Task: estimate the r²SCAN result for LaSeO3F [P-1].
Answer: volume 19.5 Å³/atom

Q: What does optB88-vdW give for a neutral Sb vacancy (site 2 of 4) in InGa5Sb6 [R3] (24-atom cell, from the pure elements) (remark: doubtful: it includes the strain energy of another functional's geometry)?
A: The formation energy is 2.23 eV.

Q: What does GGA-PBEsol give for Zn_{Y}⁰ (site 3 of 3) in Y5IrZn4 [P4/mmm] (40-atom supercell)?
A: The density of states within about 0.4 eV of the Fermi level is 0.750 states/eV per atom.

Task: estimate the GGA-PBEsol result for the (100) surface of K2CdSnS4 [C2] (10.6 Å slab).
Answer: ionization energy 5.75 eV

Q: What does HSE give for the (100) surface of Ti3SnC [P4/mbm] (8.9 Å slab) (remark: doubtful: it includes the strain energy of another functional's geometry)?
A: The surface energy is 2.07 J/m2.

Q: What does r2SCAN+D3(BJ) give for a neutral S interstitial in TaNbMo2S8 [Pmm2] (24-atom cell)?
A: The density of states within about 0.4 eV of the Fermi level is 0.176 states/eV per atom.

Task: estimate the OFR2 result for A15 Mo3Si [Pm-3n].
Answer: density of states within about 0.4 eV of the Fermi level 0.486 states/eV per atom

Task: estimate the HSE result for Sn_{Cd}⁰ in CdSnO3 [R3c] (40-atom supercell).
Answer: calculated widest gap near the Fermi level 1.565 eV and calculated gap between filled and empty levels 1.056 eV
Experimentally, undoped CdSnO3 (perovskite) has a band gap of 3.0 eV.

Task: estimate the HSE12 result for the (110) surface of ScCuSnS3 [Cmc2_1] (3.6 Å slab).
Answer: calculated smallest direct gap 2.952 eV

Task: estimate the r²SCAN result for Cu_{Pd} (site 2 of 3) in La2Pd4BiSb3 [P-4m2] (on 1 of 16 sublattice sites).
Answer: substitution energy 0.86 eV

Q: What does GGA-PBEsol give for Bi_{Mg} in orthorhombic MgGeN2 (on 1 of 8 sublattice sites)?
A: The calculated widest gap near the Fermi level is 1.316 eV and the calculated gap between filled and empty levels is 0.086 eV.
Experimentally, MgGeN2 (Pna21) has a band gap of 4.28 eV (film, optical transmittance).

Task: estimate the HSE result for Li2MgGeTe4 [I-4].
Answer: lattice constant a 6.441 Å and lattice constant c 12.08 Å

Q: What does r²SCAN give for the (10-10) surface of SrAu3 [R-3m] (12.1 Å slab)?
A: The surface energy is 0.81 J/m2.

Task: estimate the PET-OMat-S (machine-learned potential) result for Pb substituting for Y in YScCu2O2Se2 [P4mm] (1 in 4).
Answer: substitution energy 5.27 eV

Q: What does HSE give for N substituting for O (site 1 of 7) in Al2Ti2GeO9 [C2/m] (1 in 18)?
A: The substitution energy is 4.76 eV.

Task: estimate the r²SCAN result for a sheet of Ti2Pt3S5Se5 [Cm] (1 layer) (remark: doubtful: it includes the strain energy of another functional's geometry).
Answer: formation energy -0.81 eV/atom